* VFeAs2 (space group #11), H in an interstitial position (H_i): r2SCAN meta-GGA E_bind (single H interstitial) -0.60 eV, ΔV on adding one H atom -1.4 Å3, change in total magnetization of the cell upon insertion of one H atom 0.20 μ_B, total moment difference M_tot(host) − M_tot(host + one H atom) -0.20 μ_B
* BaAs3 (space group #12), (100)-oriented surface: r²SCAN+rVV10 E_vac − EF 4.1 eV
* β-NaGaO2, (110)-oriented surface: r2SCAN meta-GGA (remark: may be polar) surface energy 1.3 J m⁻²
* Sc2Si (space group #62): r2SCAN meta-GGA net spin moment 0.6 μB per atom
* Fe2Co (space group I4/mmm), (102) surface: r2SCAN meta-GGA surface energy 2.8 J m⁻²
* Y2Pd4Zn3 (space group #64), (021)-oriented surface: r2SCAN meta-GGA surface energy 1.3 J m⁻²
* zincblende MgTe: r²SCAN+rVV10 volume per atom 33 Å³ per atom [expt.: MgTe (P63mc): volume 33.00 Å³/atom (diffraction)]
* HfZr3C2 (space group R-3m), (01-12) surface: r2SCAN meta-GGA surface energy 1.8 J m⁻²
* Zr3AlO (space group #63): r2SCAN meta-GGA volume per atom 17 Å³ per atom
* Bi2MgTe4 (space group #166), neutral Te-site vacancy (V_Te): r²SCAN+rVV10 net magnetic moment of the vacancy supercell relative to the pristine supercell 0.00 μ_B
* Re2RhPt8 (space group #12): r2SCAN meta-GGA calculated electronic band gap 0.0 eV
* Y15ScAu16 (space group #225), (110)-oriented surface: DFT (PBEsol) surface energy 1.1 J m⁻²
* orthorhombic CaTiO3: r2SCAN meta-GGA STH level depth 1.36 eV, energy gain upon hole self-trapping 0.472 eV
* Ge3SiO8 (space group #154), H in an interstitial position (H_i): the study of a defect (r²SCAN, against HSE06's band edges, with one trapped carrier's self-interaction removed) energy of formation of the defect with the Fermi energy at the gap centre, in the growth limit that favours it 0.46 eV
* Zr8N7 (space group C2/m): RPBE H adsorption energy (RPBE) -0.471 eV
* V16PSe15 (space group #8): r2SCAN meta-GGA net spin moment 0.0 μB per atom
* CaRhBi2 (space group #129): DFT-LDA volume per atom 24 Å³ per atom
* Ta4AlC3 (space group P63/mmc): r2SCAN meta-GGA elongation ratio of the Wulff shape 1.16, particle flatness (Wulff model) 1, Wulff area ratio A_{hkl}/A_total for the dominant form 48 %, average surface energy γ_avg of the Wulff particle 2.37 J m⁻², E_f of a 5 nm nanoparticle -0.413 eV per atom, sphericity of the Wulff shape 0.92
* ZnBe2Te3 (space group #44): HSE06 hybrid DFT calculated smallest direct band-gap energy Eg,dir 2.91 eV, calculated Eg^SOC 2.35 eV
* W2NiB2 (space group #71), (112)-oriented surface, no spin: r2SCAN meta-GGA E_vac − EF 5.0 eV
* NiVO4 (space group #15): r2SCAN meta-GGA net spin moment 0.0 μB per atom
* Zr5CN4 (space group #166), B in an interstitial position (B_i): r2SCAN meta-GGA E_bind (single B interstitial) -3.33 eV, ΔV on adding one B atom 6.6 Å3, change in total magnetization of the cell upon insertion of one B atom 0.00 μ_B
* Co5O8 (space group #216), (100)-oriented surface: r2SCAN meta-GGA E_vac − EF 5.7 eV
* Bi12SnO20 (space group #197), (110)-oriented surface: r2SCAN meta-GGA (remark: may be polar) surface energy 0.7 J m⁻²